Computed values

tetragonal Ag2Ga3Al3 intermetallic [P-4m2] by PET-MAD-S 1.6 (machine-learned potential) (remark: without LO-TO splitting) => highest optical phonon frequency at Γ 250 cm-1
tetragonal PtCoPd intermetallic [I4mm] by EAM (force field) (remark: without LO-TO splitting) => highest optical phonon frequency at Γ 243 cm-1
RuMn3Se8 [R-3] by PET-OMat-S (machine-learned potential) (remark: without LO-TO splitting) => highest optical phonon frequency at Γ 351 cm-1
monoclinic CsK3Se6 (cesium potassium selenide) [Cm] by PET-MAD-S 1.6 (machine-learned potential) (remark: without LO-TO splitting) => highest optical phonon frequency at Γ 258 cm-1
tetragonal IrCu3 intermetallic [I4/mmm] by PET-OMat-S (machine-learned potential) (remark: without LO-TO splitting) => highest optical phonon frequency at Γ 233 cm-1
alpha-LiFeO2-type LiInO2, +2% [001] uniaxial strain by r2SCAN (remark: without LO-TO splitting) => highest optical phonon frequency at Γ 573 cm-1
rhombohedral MgZnO2 (magnesium zinc oxide) [R-3m] by PBE (remark: without LO-TO splitting) => highest optical phonon frequency at Γ 522 cm-1
monoclinic O7 Sc2 Si1 Sn1 [Cm] by rigid-ion Morse (force field) (remark: doubtful: it relaxed to a cell whose proportions differ from the given one's by over 8%; without LO-TO splitting) => highest optical phonon frequency at Γ 953 cm-1
monoclinic Y3Sc2AlN6 (yttrium scandium aluminum nitride) [Cm] by MACE-MPA-0 (machine-learned potential) (remark: without LO-TO splitting) => highest optical phonon frequency at Γ 613 cm-1
rhombohedral Cd1 S1 Se1 Sn1 [R3m] by PET-OMAD-S (machine-learned potential) (remark: without LO-TO splitting) => highest optical phonon frequency at Γ 196 cm-1
hexagonal LiO (lithium oxide) [P-62m] by PBE (remark: without LO-TO splitting) => highest optical phonon frequency at Γ 861 cm-1; vs lab value: LiO (P63/mmc): highest zone-centre phonon 790 cm⁻¹ (powder, Raman)
hexagonal C2 Nb1 Si1 [P63mc] by PET-OMat-S (machine-learned potential) (remark: without LO-TO splitting) => highest optical phonon frequency at Γ 697 cm-1
hexagonal PbTaTe3 (lead tantalum telluride) [P63/mmc] by PET-OMat-S (machine-learned potential) (remark: without LO-TO splitting) => highest optical phonon frequency at Γ 169 cm-1
Al5As3Sb2 [C2] by PET-OMAD-S+D3(BJ) (machine-learned potential) (remark: without LO-TO splitting) => highest optical phonon frequency at Γ 353 cm-1
beta-Ti3Au [Pm-3n], ε_biax = +1.6% in the (001) plane by PET-MAD-S 1.6 (machine-learned potential) (remark: without LO-TO splitting) => highest optical phonon frequency at Γ 295 cm-1
wurtzite InAs [P63mc] by PBE (remark: without LO-TO splitting) => highest optical phonon frequency at Γ 201 cm-1; vs lab value: InAs (P63mc): highest zone-centre phonon 217.2 cm⁻¹ (nanostructure, 78 K, Raman scattering)